DFT (PBEsol) predicts that MnRu2Sb (P4/mmm) has a magnetic moment of 0.98 μB per atom.

DFT (r2SCAN) gives rhombohedral Ti3Ta3Ge2 (R32, rhombohedral) (superlattice, 1/1 stacking) a density of 10.47 g/cm³, a mean distance to the nearest neighbour of 2.616 Å, a lattice constant a of 7.203 Å, a lattice constant c of 8.810 Å, a mean distance from Ti to its 14 nearest neighbours of 2.962 Å and a mean distance from Ta to its 14 nearest neighbours of 2.955 Å.

hybrid DFT (HSE06) predicts that Ru4SiGe (Pmc21) (1 + 1 superlattice) has a density of states within about 0.4 eV of the Fermi level of 0.548 states/eV per atom.

r²SCAN+D3(BJ) predicts that orthorhombic PNBr2 (Cmc2_1, orthorhombic) (remark: doubtful) has an electron effective mass of 2.30 electron masses.

DFT (r2SCAN) predicts that VPdAu (Pmmn) (2 + 2 superlattice) has a volume of 15.0 Å³ per atom.

HSE03 gives orthorhombic Al3RuNi (Cmme, orthorhombic) (superlattice, 2/2 stacking) a density of states within about 0.4 eV of the Fermi level of 0.300 states/eV per atom.

SG4 gives monoclinic RhPtCa2Si2 (P2_1/m, monoclinic) (superlattice, 2/2 stacking) a formation energy of -0.84 eV per atom.

GLLB-SC gives monoclinic GeSSe (C2/m, monoclinic) an electron effective mass of 0.58 electron masses.

hybrid DFT (HSE06) gives monoclinic Ca4SrBaSeTe5 (Cm, monoclinic) (superlattice, 1/1 stacking) a formation energy of -1.91 eV per atom.

DFT (r2SCAN) predicts that tetragonal PbInLu6C2 (P4/mmm, tetragonal) (superlattice, 1/1 stacking) has a formation energy of -0.74 eV per atom.

DFT (PBEsol) gives CrRuFeGa (F-43m) a volume of 12.2 Å³ per atom.

DFT (r2SCAN) predicts that alpha2-AlTi3 has a volume of 16.6 Å³ per atom. In the lab, AlTi3 (P63/mmc) shows a volume of 16.72 Å³/atom (300 K, diffraction).

LAK predicts that tetragonal RhMn3Ti4 (P4/mmm, tetragonal) (remark: doubtful: it includes the strain energy of another functional's geometry) has a formation energy of -0.10 eV per atom.

DFT (r2SCAN) predicts that tetragonal GePbC (I4_1md, tetragonal) (remark: doubtful: the cell's symmetry or starting geometry may have kept it from a lower structure) has a density of states within about 0.4 eV of the Fermi level of 0.423 states/eV per atom.

r²SCAN+SOC predicts that tetragonal WMoB (P4/mbm, tetragonal) (superlattice, 1/1 stacking) has a volume of 12.2 Å³ per atom.

HISS gives delta′-NbN (P6_3/mmc, hexagonal) a density of states within about 0.4 eV of the Fermi level of 0.127 states/eV per atom.

GFN1-xTB (tight binding) gives orthorhombic B2AsP (Pmc2_1, orthorhombic) (remark: doubtful) an electron effective mass of 0.54 electron masses.

DFT (r2SCAN) predicts that Sc2Ti2GaGe (P4mm) (1 + 1 superlattice) has a magnetic moment of 0.26 μB per atom.

DFT (r2SCAN) gives tetragonal CoZr2 (I4/mmm, tetragonal) a density of states within about 0.4 eV of the Fermi level of 0.801 states/eV per atom, a spin polarisation near the Fermi level of -12.27 % and a largest spin moment on one atom of 1.576 μB.

DFT (PBEsol) gives cubic ZrRb2Br6 (Fm-3m, cubic) (remark: doubtful) a hole mass (harmonic mean over directions) of 1.118 m_e.

vdW-DF3-opt2 gives trigonal ZnHg5SeSTe4 (P3m1, trigonal) (superlattice, 1/1 stacking) a volume of 32.0 Å³ per atom.

PBEsol+DMFT predicts that tetragonal NiPdSi (P4/nmm, tetragonal) has a calculated band gap of 0.00 eV.

DFT (r2SCAN) gives orthorhombic TiHfAs (Cmm2, orthorhombic) (superlattice, 2/2 stacking) a volume of 17.6 Å³ per atom.

PET-MAD-S 1.6 (machine-learned potential) gives trigonal Sn2CaSe3 (P-3m1, trigonal) a shear modulus (Hill average) of 28.47 GPa, a Young's modulus (Hill average) of 72.12 GPa, an elastic constant C11 of 85.32 GPa, an elastic constant C12 of 27.94 GPa, an elastic constant C13 of 39.71 GPa and an elastic constant C33 of 78.64 GPa.